InGa3O6 in Cm, at 1.5 GPa
functional: MACE-MPA-0 (machine-learned potential)
V/N: 12.0 Å^3/atom

InGa₂AlSb₄ in Cm, at 3 GPa
functional: GGA-PBEsol
V/N: 28.5 Å^3/atom

wurtzite GaN in P6₃mc, biaxially strained by +2% in the (0001) plane
functional: GGA-PBEsol
V/N: 11.7 Å^3/atom
expt.: unstrained GaN (P63mc): volume = 11.52 Å³/atom (diffraction)

VNbSiN in R3m, at 1.5 GPa
functional: PET-OMat-S (machine-learned potential)
V/N: 12.7 Å^3/atom

InGaN₂ in Cm
functional: GGA-PBEsol
V/N: 13.3 Å^3/atom

Mo in Im-3m
functional: r²SCAN
V/N: 15.7 Å^3/atom
expt.: volume = 15.58 Å³/atom (diffraction)

Pb₂FeBiO₆ in Fm-3m, at 4 GPa
functional: GGA-PBE
V/N: 13.9 Å^3/atom

Fe₇Pt₈Ni in Cmmm, at 8 GPa
functional: PET-OMat-S (machine-learned potential)
V/N: 12.8 Å^3/atom